DFT results

Mg8Pt6Sc in R-3, neutral C_i defect, supercell size: 30 atoms, reference: pure elements by MS-B86bl (remark: doubtful: it includes the strain energy of another functional's geometry) -> formation enthalpy 2.69 eV
CoCr3 (001) in Cmcm, slab thickness = 6.0 Å by PBEsol (remark: doubtful) -> mean density of states in a window of roughly ±0.2 eV centred on EF 1.304 states/eV per atom, DOS spin polarization near EF 29.42 %, highest spin magnetic moment among all atomic sites 1.450 μ_B
HoSI in Pmmn by HSE06+D3(BJ) -> total magnetic moment per atom 1.33 μB per atom
Ag4HfMg5 (110) in P4/mmm, slab thickness = 6.7 Å by r2SCAN -> ⟨dNN⟩ 2.799 Å, geometric slab thickness excluding atomic radii 4.867 Å, minimum interatomic distance 2.740 Å
Sr2VN3 in C2/c by r2SCAN+rVV10 -> calculated Eg (direct) 1.918 eV
Ni3In in P63/mmc by SevenNet-l3i5 (machine-learned potential) -> E_f -0.09 eV/atom [observed: formation enthalpy = -47.1 kJ/mol (at 298 K)]
AlAs3Ga3Sb in R3m by PBEsol -> lowest optical-branch frequency at the BZ center (negative for an imaginary mode) 41.41 1/cm
Pb3Sn2Se5 in R-3m, (11-20) surface, 6.4 Å film by HSE12 -> calculated Eg (direct) 0.346 eV
H4NiRb2 in I4/mmm by PBEsol -> static relative permittivity 6.2
MgLa2GeO6 in R-3, Y substituting for La, 1 in 8 by PBEsol -> substitution energy 0.27 eV
AlZn in P4/nmm, neutral v_Al defect, Zn-rich limit, 32-atom supercell by HSE06 (remark: doubtful: it includes the strain energy of another functional's geometry) -> formation enthalpy 0.61 eV
BaPdInGa in R3m, (11-20) surface, 8.9 Å film by optB88-vdW (remark: doubtful: it includes the strain energy of another functional's geometry) -> E_surf 0.77 J/m2